Computed values

r²SCAN gives a (10-10)-oriented La3BiSe2 surface [P-3m1] (slab thickness = 11.4 Å) a mean distance to the nearest neighbour of 3.002 Å, a distance between the film's outermost nuclei of 9.908 Å and a shortest distance between two atoms of 2.894 Å. In experiments on Ba2BiTaO6 (R-3), the band gap is 3.2 eV (film, 40 nm, optical absorption). r2SCAN+D3(BJ) predicts that the point defect Ge_Ta in rhombohedral double perovskite Ba2BiTaO6 (1 of 4 replaced) has a calculated widest gap near the Fermi level of 1.916 eV and a calculated gap between filled and empty levels of 0.000 eV. LDA gives NbMoSiGe3 [Amm2] a volume of 14.7 Å³ per atom. GAM predicts that the (001) surface of VNbO4 [C2/m] (12.5 Å film) has a work function of 4.16 eV. HISS+SOC predicts that Pt2AgGe [C2/m] has a calculated band gap of 0.00 eV. r²SCAN gives Ba2InTe4 [P21/m] a formation energy of -1.36 eV per atom. LDA predicts that CoSn4 [I41/acd] has a calculated band gap of 0.00 eV. GGA-PBEsol gives Zn4SSePoTe [I-4] a bulk modulus of 57 GPa. vdW-DF-cx gives the point defect I_Se (site 1 of 4) in TaMoS2Se2 [P3m1] (1 of 12 replaced) a density of states within about 0.4 eV of the Fermi level of 0.429 states/eV per atom. SG4 predicts that Ca2ZnGa4Al3 [C222] has a density of states within about 0.4 eV of the Fermi level of 0.238 states/eV per atom. PET-OMat-S (machine-learned potential) predicts that a (110)-oriented Nb8Ge surface [Fmmm] (slab thickness = 8.3 Å) has a surface energy of 2.03 J/m². r²SCAN predicts that Sn substituting for As (site 1 of 4) in In5GaAs4Sb2 [P3m1] (1 in 12) has a substitution energy of 1.35 eV. HSE gives the (110) surface of TiSnS2Se2 [Imm2] (10.2 Å film) (remark: doubtful: this k-mesh is coarse for a metal) an ionization energy of 6.36 eV. HISS predicts that a (11-20)-oriented Sn3Ge4C surface [P3m1] (slab thickness = 6.1 Å) (remark: doubtful) has a density of states within about 0.2 eV of the Fermi level of 0.175 states/eV per atom. r²SCAN gives the point defect Si_Ga in Ti2Ga [I4/mmm] (1 of 9 replaced) a substitution energy of -0.24 eV. GGA-PBEsol gives Cd2MgZn3O6 [Cm] a hole mass (harmonic mean over directions) of 0.372 m_e and an energy of mixing from CdZn2O3 and CdMg2O3 in the P21 structure of -1.498 meV/atom.